At the EAM (force field) level, Fe2PtPd3Ni2 (space group Pmm2) shows a volume of 13.1 Å3/atom. At the GGA-PBEsol level, the magnesium lead oxide MgPbO2 (space group #99) (at 3 GPa) shows a volume of 15.3 Å3/atom. Measurements on NbSe2 (P63/mmc) at ambient pressure find a volume of 21.44 Å³/atom (diffraction). At the r2SCAN+rVV10 level, niobium diselenide (space group #194) (at 2 GPa) shows a volume of 21.2 Å3/atom. According to PET-OMat-S (machine-learned potential), the lead tin selenide PbSnSe2 (space group #166) has a volume of 28.9 Å3/atom. Measurements on unstrained SnSe (Fm-3m) find a volume of 27.27 Å³/atom (diffraction). According to GGA-PBEsol, NaCl-type tin(II) selenide (+0.75% uniaxial strain along [001]) has a volume of 26.3 Å3/atom. At the rev-vdW-DF2 level, SSeZr (space group #156) shows a volume of 23.8 Å3/atom. According to MACE-MPA-0 (machine-learned potential), intermetallic RhCu3Al8 (space group #5) has a volume of 15.1 Å3/atom. At the PET-MAD-S 1.6 (machine-learned potential) level, monoclinic AlGaO3 shows a volume of 10.0 Å3/atom.